DFT results

orthorhombic AlInSbBi (Pmm2, #25) | DFT-PBEsol (remark: without LO-TO splitting) | highest-frequency Γ mode without LO–TO splitting: 289 cm^-1
L12 Pt3Ag | AM05 (remark: without LO-TO splitting) | highest-frequency Γ mode without LO–TO splitting: 208 cm^-1
tetragonal MoRuHg (I4mm, #107), on the lattice of MoRuAu | DFT-r2SCAN (remark: without LO-TO splitting) | highest-frequency Γ mode without LO–TO splitting: 240 cm^-1
orthorhombic Ca2CdZnSe4 (Amm2, #38) | r2SCAN+D4 (remark: without LO-TO splitting) | highest-frequency Γ mode without LO–TO splitting: 241 cm^-1
orthorhombic BePbS2 (Pmc2_1, #26) | DFT-PBEsol (remark: without LO-TO splitting) | highest-frequency Γ mode without LO–TO splitting: 569 cm^-1
trigonal ordered GaAs0.5Sb0.5 (P3m1, #156) | GAM (remark: without LO-TO splitting) | highest-frequency Γ mode without LO–TO splitting: 230 cm^-1
tetragonal NaLaGeO4 (P4/nmm, #129), on the lattice of NaLaHfO4 | PET-OMat-S (machine-learned potential) (remark: without LO-TO splitting) | highest-frequency Γ mode without LO–TO splitting: 737 cm^-1
TiSe2 (P42/mnm) | DFT-HSE06 (remark: without LO-TO splitting) | highest-frequency Γ mode without LO–TO splitting: 332 cm^-1
InVO4 (Cmcm), -1.5% biaxial strain in the (100) plane | DFT-r2SCAN (remark: without LO-TO splitting) | highest-frequency Γ mode without LO–TO splitting: 946 cm^-1 [observed: unstrained InVO4 (Cmcm): highest zone-centre phonon 918 cm⁻¹ (Raman)]
monoclinic Sr2CaPbTe4 (P2/m, #10) | BEEF-vdW (remark: without LO-TO splitting) | highest-frequency Γ mode without LO–TO splitting: 168 cm^-1
CaIn2P2 (R-3m) | DFT-PBEsol (remark: without LO-TO splitting) | highest-frequency Γ mode without LO–TO splitting: 278 cm^-1
Cd4S3Se (I4/mmm), -1% uniaxial strain along [100] | DFT-PBEsol (remark: without LO-TO splitting) | highest-frequency Γ mode without LO–TO splitting: 243 cm^-1